{"compound": "Nb₄SiSb₂(110) surface", "space_group": "I4/mcm, No. 140", "system": "another cut", "method": "r2SCAN", "surface energy σ [J/m^2]": 1.26}
{"compound": "CaAl9Bi2Sb7Te", "space_group": "R3m", "method": "r2SCAN", "rigidity modulus [GPa]": 29, "E [GPa]": 73}
{"compound": "Ti4VCN4", "space_group": "I4/mmm", "method": "r2SCAN", "volume per atom [A^3/atom]": 9.4}
{"compound": "Na₄SnP₆O₁₈", "space_group": "P1, No. 1", "method": "HSE06", "computed minimum direct energy gap [eV]": 5.67}
{"compound": "CoTiTe(110) surface", "space_group": "F-43m, No. 216", "system": "no spin", "method": "LDA", "workfunction [eV]": 4.20}
{"compound": "BaLaGaO₄", "space_group": "P2₁2₁2₁, No. 19", "system": "temperature: 300", "method": "HSE06", "HSE06 lattice thermal conductivity along the most conductive direction at 300 K [W/mK]": 1.79, "mean lattice contribution to the thermal conductivity at 300 K with all elements monoisotopic (Boltzmann equation, HSE06) [W/mK]": 1.75, "relative weight of the four-phonon channel in the scattering of phonons that carry heat, from HSE06-based Boltzmann transport at 300 K [%]": 8.9, "phonon mean-free-path at a normalised accumulated thermal conductivity of 0.5 at 300 K (Peierls–Boltzmann equation, HSE06) [nm]": 20.9, "κ_lat (a axis, 300 K, HSE06 BTE) [W/mK]": 1.68, "BTE-calculated LTC along the b axis at 300 K using HSE06 [W/mK]": 1.79}
{"compound": "rutile GeO₂", "system": "temperature: 300, grain: 20", "method": "PBEsol", "largest principal value of the PBEsol BTE lattice thermal conductivity tensor at 300 K [W/mK]": 55.28, "orientation-averaged κph at 300 K with all elements monoisotopic, from PBEsol Boltzmann transport [W/mK]": 43.31, "τ_4ph⁻¹/τ_tot⁻¹ of heat-carrying modes (300 K, BTE, PBEsol) [%]": 3.3, "PBEsol BTE phonon MFP at 50% thermal conductivity accumulation at 300 K [nm]": 56.1, "κL along a at 300 K (PBEsol, phonon BTE) [W/mK]": 33.99, "b-axis lattice thermal conductivity κ_lat at 300 K (PBEsol, phonon BTE) [W/mK]": 33.99, "experiment": "GeO2 (P42/mnm): thermal conductivity = 52.9 W/(m K) (film, 1100 nm, along c, 300 K, time-domain thermoreflectance)"}
{"compound": "(C₂H₆)(CH₄)(HCl)₂(PCl₂F)", "space_group": "P-1, No. 2", "system": "(21-1)-oriented surface", "method": "r2SCAN+rVV10", "remark": "perhaps lowered by a distortion", "surface energy σ [J/m^2]": 0.08}
{"compound": "ordered Mg₀.₅Zn₀.₅O", "space_group": "P-4m2, No. 115", "method": "HSE06", "total magnetic moment per atom [μB/atom]": 0.00}
{"compound": "Na6Zn5Mo11N22", "space_group": "P3m1", "method": "r2SCAN+rVV10", "remark": "the magnetic order is undecided", "maximum magnetic moment on an individual atom [Bohr magnetons]": 0.20, "volume magnetization μ0M [T]": 0.00, "magnitude of the spin polarisation of the Fermi-level density of states [%]": 0.00}
{"compound": "CdAsP", "space_group": "I2₁2₁2₁, No. 24", "system": "temperature: 600, bands: hse06, carriers: holes, doping: 19", "method": "strained cells' levels (r2SCAN, without spin-orbit coupling)", "valence-band deformation potential [eV]": 0.4}
{"compound": "MoHS", "space_group": "R3m, No. 160", "method": "r2SCAN", "vF (rms) [10⁵ m/s]": 4.33, "plasma frequency along the a axis [eV]": 4.46, "Drude plasma frequency for E ∥ b [eV]": 4.46, "plasma frequency along the c axis [eV]": 2.09}
{"compound": "ZrNbN2", "space_group": "P63/mmc", "system": "(10-12) surface", "method": "r2SCAN", "workfunction [eV]": 3.50}
{"compound": "TeSe", "space_group": "P4/nmm, No. 129", "method": "r2SCAN", "total magnetic moment per atom [μB/atom]": 0.00}
{"compound": "rock-salt VC", "space_group": "Fm-3m", "method": "r2SCAN", "rigidity modulus [GPa]": 229, "E [GPa]": 555, "experiment": "shear modulus = 159 GPa, Young's modulus = 434 GPa (ceramic, 298 K, self-bonded sintered compact)"}
{"compound": "NaPtAlO₄(121) surface", "space_group": "Imma, No. 74", "method": "r2SCAN", "remark": "may be polar", "surface energy σ [J/m^2]": 1.47}
{"compound": "As2S3", "space_group": "P31", "method": "HSE06", "computed minimum direct energy gap [eV]": 2.42, "experiment": "As2S3 (phase not stated): smallest direct gap = 2.9 eV (single crystal, optical absorption and reflectivity)"}
{"compound": "SrGe₂(114) surface", "space_group": "I4₁/amd, No. 141", "method": "r2SCAN", "surface energy σ [J/m^2]": 0.61}
{"compound": "La₂Ti₄O₁₁", "space_group": "R-3c, No. 167", "method": "r2SCAN", "total magnetic moment per atom [μB/atom]": 0.00}
{"compound": "BaPt₂Ag", "space_group": "R-3m, No. 166", "method": "r2SCAN", "E_f [eV per atom]": -0.51}
{"compound": "Ba₂AgScO₄", "space_group": "P4/mmm, No. 123", "method": "full matrix elements in PBEsol, on HSE06's bands", "mobility of electrons from a full-matrix-element calculation [cm²/(V s)]": 10}
{"compound": "Mg₃GaAlTe₄", "space_group": "I-4m2, No. 119", "method": "r2SCAN+rVV10", "volume per atom [A^3/atom]": 31.8}
{"compound": "Ca7LaPt2", "space_group": "C2/m", "method": "r2SCAN", "E_f [eV per atom]": -0.49}
{"compound": "Bi₃S₄Cl", "space_group": "R3m, No. 160", "method": "r2SCAN, of the electrons alone, at long wavelengths", "optical anisotropy Δn": 1.015, "refractive index": 2.939}
{"compound": "Bi₂Ge₃Se₆", "space_group": "Cm, No. 8", "method": "r2SCAN+D4", "mass per unit volume [g/cm³]": 6.47, "ΔE vs. competing phases [meV/atom]": 35}
{"compound": "Y₂IrAlH₁₂(11-20) surface", "space_group": "R3m, No. 160", "method": "r2SCAN", "surface energy σ [J/m^2]": 0.51}
{"compound": "Ba3Zr2O7", "space_group": "I4/mmm", "method": "an optimally tuned hybrid with spin-orbit coupling", "computed electronic band gap [eV]": 5.31}
{"compound": "Ti5O8", "space_group": "Cm", "method": "r2SCAN", "remark": "the magnetic order is undecided", "maximum magnetic moment on an individual atom [Bohr magnetons]": 0.23, "volume magnetization μ0M [T]": 0.03, "magnitude of the spin polarisation of the Fermi-level density of states [%]": 31, "FM stabilisation energy against the most favourable competing order [meV per magnetic atom]": -0.4}
{"compound": "Sr₆PbFe₄O₁₀Br₄Cl₂", "space_group": "P-4m2, No. 115", "method": "r2SCAN+U", "E_f [eV per atom]": -2.31}
{"compound": "KGa₃Al₂SnP₆", "space_group": "P3m1, No. 156", "system": "temperature: 300", "method": "Boltzmann equation in PET-MAD, on a structure that the potential relaxed and DFT didn't", "coherence fraction κC/κL at 300 K (MLIP, BTE) [%]": 0.74, "τ_4ph⁻¹/τ_tot⁻¹ for heat-carrying phonons at T = 300 K (machine-learned potential, Boltzmann equation) [%]": 9.1, "Λ at κ_cum/κL = 0.5 (MLP-based phonon BTE, 300 K) [nm]": 52.5, "lattice thermal conductivity along the a axis at 300 K from the Boltzmann transport equation with a machine learning interatomic potential [W/mK]": 18.57, "BTE-calculated LTC along the b axis at 300 K using a machine-learning force field (MLFF) [W/mK]": 18.57, "κL,c(300 K) from MLIP + phonon BTE [W/mK]": 3.06}
{"compound": "TaSe3", "space_group": "Pnma", "method": "r2SCAN, from the optical spectrum", "intraband plasma energy ħω_p [eV]": 4.83}
{"compound": "BS", "space_group": "P2/m, No. 10", "method": "r2SCAN", "mass per unit volume [g/cm³]": 2.58, "ΔE vs. competing phases [meV/atom]": 51, "cohesive energy [eV per atom]": 5.00}